crystal, space group, case, method, remark, result, lab value
rocksalt CZr, No. 225, -, DFT (r2SCAN), -, length of lattice vector a 4.712 Å, "a = 4.68 Å (fcc, pyrolytic deposit)"
"La-substituted Ga0.75Sc0.25N in the layered hexagonal phase, kept flat, with La at 12.5% cation-site occupancy", -, "stress-free, one quasi-random Ga30Sc12La6N48 cell", DFT (r2SCAN), not checked against measurements, unit-cell dimension a 3.527 Å; c-axis lattice constant 4.789 Å, -
cubic zinc-blende GaN with 25% of the cations substituted by Er, -, "stress-free, one quasi-random Ga36Er12N48 cell", DFT-LDA, not checked against measurements, unit-cell dimension a 4.622 Å, -
"Be and Ti co-doped wurtzite GaN (12.5% and 12.5% of cation sites, respectively)", -, "stress-free, one quasi-random Ga36Be6Ti6N48 cell", DFT-LDA, not checked against measurements, unit-cell dimension a 3.128 Å; c-axis lattice constant 5.047 Å, -
zinc blende AlN with Mg on 12.5% of the cation sites and Hf on 12.5% of the cation sites, -, "stress-free, one quasi-random Al36Mg6Hf6N48 cell", DFT-LDA, not checked against measurements, unit-cell dimension a 4.448 Å, -
wurtzite-type Al0.67Sc0.33N with gadolinium substituted on 4.17% of the cation sites, -, "stress-free, one quasi-random Al30Sc16Gd2N48 cell", r²SCAN+rVV10, not checked against measurements, unit-cell dimension a 3.296 Å; c-axis lattice constant 5.011 Å, -
perovskite BaTiO3 with 2 Y for Ba and 1 Ba vacancy in 8 formula units, -, "lowest arrangement found, stress-free, space group P4mm, pseudocubic axes a ≤ b ≤ c", DFT (PBEsol), not checked against measurements; functionals give different forms of the perovskite cell, length of lattice vector a 3.847 Å; b-axis lattice constant 3.847 Å; c lattice parameter 4.230 Å; V/Z 62.62 Å³; mean octahedron–anion–octahedron bond angle 159.5 degrees, -
"layered hexagonal AlN (layers constrained to be planar) with 16.7% of all cations replaced by In, exclusively in alternate basal planes", -, "stress-free, Al40In8N48 cell", r²SCAN+rVV10, not checked against measurements, unit-cell dimension a 3.363 Å; c-axis lattice constant 4.324 Å, -
wurtzite-type GaN with lutetium substituted on 16.7% of the cation sites, -, "(0001) film at +2% biaxial strain, one quasi-random Ga40Lu8N48 cell", DFT (PBEsol), not checked against measurements, unit-cell dimension a 3.334 Å; c-axis lattice constant 5.155 Å, -
Heusler Ni2ZrIn, Fm-3m, -, DFT (PBEsol), -, length of lattice vector a 6.231 Å, a = 6.288 Å
NiAs-type IrSn, -, -, DFT (PBEsol), -, length of lattice vector a 3.981 Å; c lattice constant 5.593 Å, "a = 3.988, c = 5.567 Å (NiAs type)"
"Be and Si co-doped wurtzite AlN (16.7% and 16.7% of cation sites, respectively)", -, "stress-free, one quasi-random Al32Be8Si8N48 cell", DFT-LDA, not checked against measurements, unit-cell dimension a 3.021 Å; c-axis lattice constant 4.840 Å, -
"lutetium-doped Ga0.75Sc0.25N, rocksalt phase, doping level 4.17% of cation sites", -, "stress-free, one quasi-random Ga34Sc12Lu2N48 cell", DFT (PBEsol), not checked against measurements, unit-cell dimension a 4.317 Å, -
anatase TiO2 with 2 Bi for Ti and 1 O vacancy in 8 formula units, -, "lowest arrangement found, stress-free, space group P-1, the ideal anatase cell's axes a ≤ b", DFT (PBEsol), not checked against measurements; the anatase cell is probably only metastable, length of lattice vector a 3.745 Å; b-axis lattice constant 3.889 Å; c lattice parameter 10.417 Å; V/Z 37.83 Å³; greatest deviation of any interaxial angle from 90° 4.3 degrees, -
"HfO2 (polar orthorhombic, No. 29) doped with Al and Nb on 6.25% and 6.25% of the cation sites respectively", -, "stress-free, one quasi-random Hf28Al2Nb2O64 cell", DFT (r2SCAN), not checked against measurements, unit-cell dimension a 5.257 Å; b lattice parameter 4.991 Å; c-axis lattice constant 5.036 Å, -
"Y-substituted GaN in the layered hexagonal phase, kept flat, with Y at 33.3% cation-site occupancy", -, "clamped to the wurtzite phase's (0001) plane at +3% biaxial strain, one quasi-random Ga32Y16N48 cell", DFT (PBEsol), not checked against measurements, unit-cell dimension a 3.499 Å; c-axis lattice constant 4.851 Å, -